Simulation summary

With HSE06, we obtain for Al2Mn3PdZr2 [P3m1] (-1.6% equibiaxial strain in (10-10)) a DOS near E_F (about ±0.2 eV) of 0.281 states/eV per atom, a spin polarization around the Fermi energy of -4.94 % and a maximum local spin moment of 4.036 μ_B. Calculations on TaCo2Al [Fm-3m] with PBEsol yield a DOS near E_F (about ±0.2 eV) of 0.423 states/eV per atom, a ⟨v_F⟩ of 2.911 10⁵ m/s, a spin polarization around the Fermi energy of 19.05 % and a maximum local spin moment of 0.973 μ_B. In experiments on TaCo2Al (Fm-3m), the ordered moment is 0.75 μB (for Co). Calculations on cubic perovskite BaNbO3 with LDA yield a DOS near E_F (about ±0.2 eV) of 0.238 states/eV per atom, an arithmetic mean of the Voigt and Reuss shear moduli of 105.2 GPa, a polycrystalline Young's modulus (Hill) of 268.9 GPa, a C11 of 388.6 GPa, a C12 of 107.8 GPa and a C44 of 86.66 GPa. Calculations on Mo4NbW2 [C2/m] (under an applied pressure of 8 GPa) with r2SCAN yield a DOS near E_F (about ±0.2 eV) of 0.447 states/eV per atom. Calculations on GeIr [Pnma] ([100], [001] shear strain component = +5.4%) with LDA yield a DOS near E_F (about ±0.2 eV) of 0.532 states/eV per atom. Calculations on PdSn [P6/mmm] with LDA (remark: doubtful) yield a DOS near E_F (about ±0.2 eV) of 0.561 states/eV per atom. Calculations on TlY3 [Pm-3m] (+1.5% biaxial strain parallel to (111), zero out-of-plane strain) with OFR2 yield a DOS near E_F (about ±0.2 eV) of 1.553 states/eV per atom, a ⟨v_F⟩ of 2.165 10⁵ m/s, a strain energy of 4.393 meV/atom and an average in-plane stress (σ_xx + σ_yy)/2 (tensile > 0) of 1.690 GPa. With vdW-DF-cx, we obtain for PtRu3 [Imm2] a DOS near E_F (about ±0.2 eV) of 1.092 states/eV per atom and a ⟨v_F⟩ of 3.851 10⁵ m/s. Calculations on FeNi3S4 [P-43m] (+1% equibiaxial strain in (001)) with PBEsol yield a DOS near E_F (about ±0.2 eV) of 0.580 states/eV per atom, a spin polarization around the Fermi energy of 48.43 %, a maximum local spin moment of 0.741 μ_B, a MAE per atom (> 0 for easy axis) of -0.002 meV/atom, a MAE per unit volume (positive for easy-axis anisotropy) of -0.015 MJ/m³ and a M_orb for the most magnetic atomic species of -0.007 μ_B. Calculations on Co3Ti2Zn [R-3m] with WC yield a DOS near E_F (about ±0.2 eV) of 1.336 states/eV per atom. With OFR2, we obtain for CuSi [Immm] a DOS near E_F (about ±0.2 eV) of 0.256 states/eV per atom and a ⟨v_F⟩ of 8.253 10⁵ m/s. Calculations on Zn2Al3 [P-3m1] with r2SCAN+D3(BJ)+SOC yield a DOS near E_F (about ±0.2 eV) of 0.357 states/eV per atom. Calculations on KO6PbTa2 [Fm-3m] with OFR2 yield a DOS near E_F (about ±0.2 eV) of 0.250 states/eV per atom. Calculations on In3Te4 [R-3m] (+3% uniaxial strain along [0001], other dimensions held) with r2SCAN+D3(BJ) yield a DOS near E_F (about ±0.2 eV) of 0.190 states/eV per atom, a strain energy of 2.757 meV/atom and a σ_uniaxial (tensile > 0) of 0.853 GPa. Calculations on Pt2SnU [P6_3/mmc] (+1.6% equibiaxial strain in (0001)) with LDA yield a DOS near E_F (about ±0.2 eV) of 1.552 states/eV per atom, a spin polarization around the Fermi energy of 35.41 %, a maximum local spin moment of 0.899 μ_B, a strain energy of 4.847 meV/atom and an average in-plane stress (σ_xx + σ_yy)/2 (tensile > 0) of 2.398 GPa. Calculations on Bi2KTlZn2 [P-3m1] with PBEsol yield a DOS near E_F (about ±0.2 eV) of 0.082 states/eV per atom. With optB88-vdW, we obtain for RuC [Immm] a DOS near E_F (about ±0.2 eV) of 0.511 states/eV per atom and a ⟨v_F⟩ of 4.230 10⁵ m/s. Calculations on CoGa4Sc5 [P4/mmm] (-2% equibiaxial strain in (001)) with LDA (VWN) yield a DOS near E_F (about ±0.2 eV) of 0.502 states/eV per atom, a spin polarization around the Fermi energy of -2.06 % and a maximum local spin moment of 0.622 μ_B. Calculations on IrMo3Ta4 [Pmmm] (+2.4% biaxial strain parallel to (001), zero out-of-plane strain) with HSE06 yield a DOS near E_F (about ±0.2 eV) of 0.501 states/eV per atom, a strain energy of 32.90 meV/atom and an average in-plane stress (σ_xx + σ_yy)/2 (tensile > 0) of 12.51 GPa. With r2SCAN, we obtain for AlB2Mn2 MAB phase a DOS near E_F (about ±0.2 eV) of 0.319 states/eV per atom, a spin polarization around the Fermi energy of 65.27 % and a maximum local spin moment of 0.533 μ_B. As measured, it has an ordered moment of 0.71 μB (for Mn, 1.6 K, neutron powder diffraction). Calculations on Si3Ti2V [Amm2] (+0.5% equibiaxial strain in (010)) with LDA (VWN) yield a DOS near E_F (about ±0.2 eV) of 0.665 states/eV per atom. With PBEsol, we obtain for Mn2NiMoO6 [R3] (at 2 GPa) (remark: doubtful) a DOS near E_F (about ±0.2 eV) of 0.593 states/eV per atom, a spin polarization around the Fermi energy of 12.54 % and a maximum local spin moment of 3.324 μ_B. Calculations on Ni5V [C2/m] with GAM yield a DOS near E_F (about ±0.2 eV) of 1.086 states/eV per atom. With TASK, we obtain for Ge2ZnS2Te [P-3m1] a DOS near E_F (about ±0.2 eV) of 0.018 states/eV per atom. With MS1, we obtain for Y2Pd2Co [Immm] (at 15 GPa) a DOS near E_F (about ±0.2 eV) of 0.756 states/eV per atom. Calculations on C4Hf2MoNb3 [P3m1] with PBEsol (remark: doubtful: the average over energy may be far from the value at the Fermi level itself, and can even change the other way) yield a DOS near E_F (about ±0.2 eV) of 0.712 states/eV per atom. With mBEEF, we obtain for AlIr2Sc [Fm-3m] a DOS near E_F (about ±0.2 eV) of 0.066 states/eV per atom. With PBEsol, we obtain for BaCu2O3 [Cmmm] a DOS near E_F (about ±0.2 eV) of 0.300 states/eV per atom. With r2SCAN+SOC, we obtain for Pd4TiV [C2/m] a DOS near E_F (about ±0.2 eV) of 0.855 states/eV per atom. With r2SCAN, we obtain for MnNi7 [Fm-3m] (under an applied pressure of 8 GPa) a DOS near E_F (about ±0.2 eV) of 0.870 states/eV per atom, a spin polarization around the Fermi energy of -68.23 % and a maximum local spin moment of 3.501 μ_B. Calculations on Co2InY [Pmma] with AM05 yield a DOS near E_F (about ±0.2 eV) of 1.415 states/eV per atom, a spin polarization around the Fermi energy of -58.97 % and a maximum local spin moment of 1.446 μ_B. Calculations on Al3Pt2Ta [P4/mmm] with LDA yield a DOS near E_F (about ±0.2 eV) of 0.397 states/eV per atom.